| Compound | Space group | System | Method | Remark | Energy of formation [eV/atom] | experimental value |
|---|---|---|---|---|---|---|
| hafnium molybdenum boride HfMoB4 | Pmmm | - | GGA-PBEsol | - | -0.71 | - |
| tin oxide SnO | Cmc2_1 | - | MACE-MPA-0 (machine-learned potential) | doubtful: it includes the strain energy of another functional's geometry | -1.29 | SnO (P4/nmm): formation enthalpy = -280.7 kJ/mol (298 K) |
| aluminum gallium copper sulfide AlGaCuS4 | - | ultrathin sheet | optB88-vdW | - | -0.77 | - |
| C3 Ge1 Si4 | Cm | - | LDA | doubtful: it includes the strain energy of another functional's geometry | 0.54 | - |
| sodium bismuth titanium oxide NaBiTi2O6 | P4/mmm | - | GGA-PBE | - | -2.37 | - |
| magnesium gallium vanadium phosphide Mg2GaVP4 | I-4 | - | r2SCAN+D3(BJ)-ATM | - | -0.42 | - |
| Pt3 Se4 Te2 | - | ultrathin sheet | rev-vdW-DF2 | - | -0.29 | - |
| Bi1 In1 Se2 Te1 | R3m | - | SevenNet-l3i5+D3(BJ) (machine-learned potential) | - | -0.37 | - |
| Sr2ZrHfO6 | P4/mmm | - | GGA-PBEsol | - | -3.42 | - |
| Ba2ZrSnO6 | P4/mmm | - | GGA-PBEsol | - | -2.85 | - |
| Ta3AlC2 | P63/mmc | - | GGA-PBEsol | - | -0.64 | - |
| cubic Sr2Si | Fm-3m | - | r2SCAN+D3(BJ) | - | -0.47 | Sr2Si (Pnma): formation enthalpy = -119.1 kJ/mol (powder, 298 K, Knudsen effusion mass spectrometry and weight loss) |
| Ni-Au-Sn compound Ni2AuSn | P4_2/mmc | - | LDA | doubtful: it includes the strain energy of another functional's geometry | 0.00 | - |
| scandium lanthanum boride Sc3LaB | Pm-3m | - | LDA | - | -0.01 | - |
| Li3Al2Bi2 | C2/m | - | LAK | doubtful: it includes the strain energy of another functional's geometry | -0.14 | - |
| BaSrRu2O6 | Amm2 | - | r²SCAN | doubtful: it includes the strain energy of another functional's geometry | -1.91 | - |
| Ti-Ru-Al compound Ti2RuAl | P4/mmm | - | LDA | doubtful: it includes the strain energy of another functional's geometry | -0.51 | - |
| hafnium zirconium tin sulfide Hf2ZrSnS8 | R3m | - | SevenNet-l3i5 (machine-learned potential) | - | -1.04 | - |
| Ce-Ag-Sn compound CeAgSn | P6_3mc | - | PBE+D3 | doubtful: it includes the strain energy of another functional's geometry | -0.51 | - |
| indium gallium phosphide InGa2P3 | R3 | - | PET-MAD-S 1.6 (machine-learned potential) | - | -0.44 | - |
| CsNaCl2 | Cmcm | - | GGA-PBEsol | - | -1.91 | - |
| P1 Ru2 S1 | Pmm2 | - | GGA-PBEsol | doubtful: it includes the strain energy of another functional's geometry | -0.20 | - |
| NaScMn4As4 | C2/m | - | GGA-PBE | doubtful: it includes the strain energy of another functional's geometry | -0.31 | - |
| SiNbN2 | I41/amd | - | LDA | doubtful: it includes the strain energy of another functional's geometry | -0.85 | - |